Within HSE, the (11$\bar{2}$0) face of KTiS$_2$ (No. 160) (5.3 Å film) (remark: doubtful) is found to have a workfunction of 3.07 eV.
Within HSE, the (1 0 0) face of La$_2$RhAl$_4$Ge$_2$ (No. 139) (6.4 Å film) is found to have a workfunction of 3.74 eV.
The (110) surface of V3Mo2Rh (P4/mmm) (6.4 Å film) was studied in GGA-PBEsol, where its workfunction equals 4.79 eV.
The (1 1 0) face of Sc$_2$HfIr$_3$ (No. 123) (8.8 Å film) was studied in GGA-PBEsol, where its workfunction equals 4.27 eV.
Within GGA-PBEsol, the (10$\bar{1}$0) face of BaNi$_2$Ge (No. 194) (7.1 Å film) is found to have a workfunction of 3.00 eV.
Within GGA-PBEsol, the (001) surface of Ta4In (I4/m) (5.2 Å film) is found to have a workfunction of 3.76 eV.
Within r²SCAN, a sheet of V2Se3 (C2/m) (1 layer) (remark: doubtful: the smearing may have much effect on the result) is found to have a workfunction of 5.12 eV.
Within GGA-PBEsol, the (100) surface of SrPdRuGe2 (I-4m2) (4.2 Å film) is found to have a workfunction of 3.95 eV.
A (110) film of MnFe$_3$PtPd (about 8 Å thick (on the ordered crystal's own axes), with Ti for the outermost Mn) was studied in r²SCAN (remark: doubtful), where its workfunction equals 4.69 eV.
Within HSE, the (11$\bar{2}$0) face of Ru$_5$Ni$_3$ (No. 187) (5.3 Å film) is found to have a workfunction of 4.32 eV.
The (11-20) surface of PdNi5 (P-6m2) (6.3 Å film) was studied in vdW-DF-C09, where its workfunction equals 4.56 eV.
In experiments on the (110) surface of Fe (Im-3m), the work function is 5.12 eV ((110) face). The (110) surface of bcc Fe (Im-3m) (7.9 Å film) was studied in r²SCAN, where its workfunction equals 4.88 eV.
The (10$\bar{1}$0) face of Zr$_3$PdAu$_2$Zn$_3$ (No. 189) (12.9 Å film) was studied in HSE, where its workfunction equals 4.12 eV.
Within HSE, the (0 0 1) face of BaIrAs$_2$ (No. 63) (9.0 Å film) is found to have a workfunction of 3.41 eV.
Within HSE, a (110) film of VWFe$_2$ (about 8 Å thick, with Ni for the outermost Fe) is found to have a workfunction of 4.41 eV.
Within HSE, the (1 0 0) face of ZrNiSi (No. 44) (5.9 Å film) is found to have a workfunction of 4.11 eV.
The (110) surface of Sc5Ir4Ga (P4/mmm) (4.5 Å film) was studied in SG4, where its workfunction equals 3.68 eV.
Within rVV10, a sheet of PtNb$_2$Te$_6$ (No. 12) (1 layer) is found to have a workfunction of 4.73 eV.
Within HSE, the (1 0 0) face of Au$_2$In$_2$Bi (No. 36) (6.4 Å film) is found to have a workfunction of 4.22 eV.
A sheet of Nb$_3$S$_4$ (No. 164) (2 layers) was studied in r2SCAN+D3(BJ)-ATM+SOC, where its workfunction equals 5.81 eV.
The (1 0 0) face of ZrRuPdGa (No. 119) (4.2 Å film) was studied in r²SCAN, where its workfunction equals 3.90 eV.
Sn$_{Sb}$ (site 1 of 4) in a sheet of Sb$_4$Se$_3$Te$_3$ (12.5% Sn) was studied in r2SCAN+D3(BJ) (remark: doubtful), where its workfunction equals 5.16 eV.
The (10$\bar{1}$1) face of GeSb$_2$Se$_2$Te$_2$ (No. 166) (3.5 Å film) was studied in r²SCAN, where its workfunction equals 4.88 eV.
Within r²SCAN, a (100) film of BaTiNiAs2 (about 12 Å thick, with Zr for the outermost Ti) (remark: doubtful) is found to have a workfunction of 3.80 eV.